DFT results

YSeO3F (P21/m, No. 11); r2SCAN; smallest first-neighbour distance of yttrium: 2.186 Å; maximum distance from Y to its first-shell neighbors: 2.399 Å
CaRu2GeAs (I4mm, No. 107), ε_biax = -0.5% in the (100) plane; HSE06; electronic density of states near the Fermi level (within about 0.2 eV): 0.373 states/eV per atom; strain-induced change in total energy: 0.686 meV atom⁻¹; average in-plane stress (σxx + σyy)/2 (tensile > 0): -1.201 GPa
LaTe2 (P21/c); r2SCAN; lowest zone-center optical phonon frequency (negative if imaginary): 14.07 1/cm
LaAuSi (P63/mmc); PBEsol; c33: 105.8 GPa; c44: 43.09 GPa; direction-averaged Drude plasma frequency: 2.359 eV; intraband plasma energy for polarisation parallel to the basal plane: 2.740 eV; c-axis Drude plasma frequency: 1.298 eV; direction-averaged resistivity scaling figure of merit (ρ0λ): 35.81 10⁻¹⁶ Ω m²
CuAgGa4As2S4 (C222, No. 21); r2SCAN+D4+SOC; electron band mass: 0.11 m_e
Zr3Ti6CN2 (C2/m, No. 12); PBEsol; electronic density of states near the Fermi level (within about 0.4 eV): 0.718 states/eV per atom
BaSb2Al2O7 (R32), +1.2% uniaxial strain along [11-20]; r2SCAN; volume per atom: 17.3 Å³/atom
TiO (P-6m2, No. 187); r2SCAN; electronic density of states near the Fermi level (within about 0.4 eV): 0.071 states/eV per atom
BeCu2SnS4 (I-42m); PET-OMAD-S (machine-learned potential); Hill-averaged shear modulus GH: 33.66 GPa; Young's modulus E in the Hill approximation: 88.64 GPa; c11: 108.0 GPa; c12: 68.93 GPa; c13: 65.84 GPa; c33: 107.9 GPa
ZnAlAsSe (R3m, No. 160); SevenNet-0+D3(BJ) (machine-learned potential); B0: 67 GPa
Al2SiTe (I-42d), +0.75% shear strain between [001] and [100]; PBEsol (remark: without LO-TO splitting); maximum zone-center phonon frequency (no LO-TO splitting): 464 1/cm
α-SnS (Pnma), -2.4% biaxial strain in the (010) plane; r2SCAN; lowest zone-center optical phonon frequency (negative if imaginary): 43.92 1/cm; isotropic average of the lattice thermal conductivity tensor at room temperature: 2.583 W/m·K; average κL at room temperature (isotopically pure): 2.644 W/m·K [observed: unstrained SnS (Pnma): thermal conductivity = 2.42 W/(m K) (single crystal, 300 K, light flash and DSC)]
Hf2SnPtS8 (C2/m, No. 12); PBEsol; electron band mass: 0.40 m_e
Mg3Te2S (Cc, No. 9), ε_biax = +1.5% in the (001) plane; PBEsol; lowest zone-center optical phonon frequency (negative if imaginary): 43.72 1/cm; one-third of the trace of the high-frequency dielectric tensor: 5.309; direction-averaged n(0): 2.304
CsRb2Au3 (P4/mmm); PBEsol (remark: doubtful: the gap is so narrow that the bands may be inverted); electron band mass: 0.22 m_e
AgCs2AlF6 (Fm-3m, No. 225); PET-MAD-S 1.6 (machine-learned potential); volume per atom: 16.4 Å³/atom
Al5N2PAs2 (R3m, No. 160); HSEsol; calculated band gap: 0.00 eV
AlAg2InO4 (P-3m1), on the lattice of ScAg2InO4; HSE06; calculated direct band gap: 2.884 eV
ordered Sc3Al0.5Ga0.5Si2 (C2/m, No. 12), ε_biax = +0.8% in the (001) plane; r2SCAN (remark: without LO-TO splitting); maximum zone-center phonon frequency (no LO-TO splitting): 384 1/cm
ordered Ba0.5Sr0.5Au2 (P6/mmm, No. 191); PBEsol; B0: 56 GPa
half-Heusler LiZnP, 12 GPa; LDA; calculated direct band gap: 2.478 eV
PtAg3 (Pm-3m, No. 221), ε_[001] = -1%, uniaxial; r2SCAN; electronic density of states near the Fermi level (within about 0.2 eV): 0.289 states/eV per atom; ⟨vF⟩: 9.837 10⁵ m/s; strain-induced change in total energy: 0.416 meV atom⁻¹; uniaxial stress (+ tensile, − compressive): -0.732 GPa
GaO (Imm2); SG4; lowest zone-center optical phonon frequency (negative if imaginary): 136.1 1/cm
Be2HgSSe2 (Cmc21, No. 36); r2SCAN (remark: without LO-TO splitting); maximum zone-center phonon frequency (no LO-TO splitting): 524 1/cm